Computed values

BAl3P2As2 [P3m1], neutral P vacancy (next to 4 Al), 32-atom cell | PBEsol+D3(BJ) (remark: doubtful: the moment doesn't fit the electron count, so bands are partly filled on this k-mesh) | theoretical gap between filled and empty levels 0.000 eV
ScRuP [No. 189], neutral scandium vacancy (V_Sc), relative to the pure elements, supercell of 27 atoms | PET-MAD-S 1.6 (machine-learned potential) | defect formation energy 3.16 eV
hexagonal FeSe [No. 194] | CHGNet 0.3.0 (machine-learned potential) | volume 16.0 Å³/atom; vs observed: volume 17.06 Å³/atom (diffraction)
TiNb [Cmmm], (100) surface, 8.2 Å film | revPBE+SOC | theoretical band gap 0.00 eV
Al2Cl5F, isolated sheet | LDA (remark: doubtful) | electron affinity 2.39 eV
GaAlN2 [No. 1], arsenic incorporated on the nitrogen sublattice (As_N) (site 3 of 6), 1 of 12 replaced | r²SCAN | lattice constant a 3.218 Å | lattice constant b 5.212 Å | lattice constant c 8.527 Å | mean distance from the doped site to its 4 nearest neighbours 2.244 Å | change in volume per atom 7.324 %
C14 ZrAl2 [P63/mmc], neutral C interstitial, 36-atom cell | PBE | density of states within about 0.4 eV of the Fermi level 0.386 states/eV per atom
B2 PtAl [No. 221], (110) surface plane, film thickness 15.3 Å | PBE | work function 4.74 eV
Cd4HgTe5 [No. 44] | rSCAN (remark: doubtful: it includes the strain energy of another functional's geometry) | energy of formation -0.48 eV/atom
Pb2GeSi9C12 [P3m1] | LDA (remark: doubtful: it includes the strain energy of another functional's geometry) | energy of mixing from PbSi3C4 and GeSi3C4 in the P-43m structure 6.362 meV/atom
Zr3Ta2C5 [No. 12], sodium incorporated on the zirconium sublattice (Na_Zr) (site 2 of 2), 1 of 9 replaced | PBE | density of states within about 0.4 eV of the Fermi level 0.212 states/eV per atom
MgO [No. 225] | PBEsol | shear modulus (Hill average) 126.7 GPa | Young's modulus (Hill average) 296.2 GPa | elastic constant C11 294.1 GPa | elastic constant C12 76.49 GPa | elastic constant C44 140.3 GPa | Poisson's ratio (Hill average) 0.169; vs observed: shear modulus 128 GPa (cubic, polycrystal, 293 K), Young's modulus 310 GPa (at room temperature, on a single crystal), C11 297.1 GPa (single crystal, 298 K, adiabatic), C12 95.3 GPa (periclase, single crystal, 298 K), C44 148 GPa (periclase, single crystal, 298 K), Poisson's ratio 0.18 (295 K, Voigt-Reuss-Hill average of measured elastic constants)
W2AuAl5 [No. 123] | PBEsol | density of states within about 0.4 eV of the Fermi level 0.302 states/eV per atom
InGaSe2 [No. 186] | PET-OMAD-S (machine-learned potential) (remark: doubtful: it includes the strain energy of another functional's geometry) | energy of formation -0.49 eV/atom
Hf2TiCN2 [No. 156], neutral nitrogen vacancy (V_N) (site 1 of 4), relative to the pure elements, supercell of 36 atoms | PET-OMat-S (machine-learned potential) | defect formation energy 3.06 eV
L21 Ru2TiSn | PBEsol (remark: doubtful) | density of states within about 0.2 eV of the Fermi level 0.134 states/eV per atom
corundum-type Ti2O3, (0001) surface plane, film thickness 9.3 Å | SevenNet-l3i5 (machine-learned potential) | surface energy 1.27 J/m2
MoSSe [No. 44], isolated sheet, 1 monolayer | PBE+D3(BJ) | ionization energy 5.53 eV
LiCaAlF6 [P312], (11-20) surface, 7.5 Å film | PBEsol | surface energy 0.74 J/m2
pyrite-type PtBi2 [No. 205] | r²SCAN | volume 25.9 Å³/atom; vs observed: volume 25.08 Å³/atom (diffraction)
WMoS2Te2 [P3m1], neutral S vacancy (next to 3 W), 24-atom cell, from the pure elements | PBE+D3(BJ) | defect formation energy 3.92 eV
YSeH [No. 187], (11-20) surface plane, film thickness 3.8 Å | PW91 | ionization energy 5.77 eV
Sn2SSe3 [No. 6] | PBE+D3(BJ) | lattice constant a 5.962 Å | lattice constant b 3.800 Å | lattice constant c 6.572 Å
Li4Ga4SiGe3 [No. 215] | PET-OMat-S (machine-learned potential) | transverse speed of sound in a polycrystal 2.875 km/s | elastic Debye temperature 363.7 K